According to r2SCAN, tetragonal K2MgBr4 [I4/mmm, #139] has a computed bandgap energy of 4.51 eV. In the lab, Li2CO3 (C2/c) shows an optical gap of 7.5 eV (roughly, between 7.1 and 7.6 eV by the onset's assumed shape, at 295 K, by reflection electron energy loss spectroscopy). According to HSE06, monoclinic Li2CO3 [Cm, #8] has a computed bandgap energy of 6.92 eV.